DFT results

[DFT-r2SCAN] CaTi2O4-type magnesium aluminate, under uniaxial strain of +2.25% in the [100] direction, other dimensions fixed (remark: without LO-TO splitting): maximum zone-center phonon frequency (no LO-TO splitting) = 798 1/cm; vs lab value: unstrained MgAl2O4 (cubic spinel, Fd-3m): highest zone-centre phonon 768 cm⁻¹ (single crystal, confocal Raman)
[DFT-PBEsol] La4AsTe3 (space group Cmmm) (remark: without LO-TO splitting): maximum zone-center phonon frequency (no LO-TO splitting) = 171 1/cm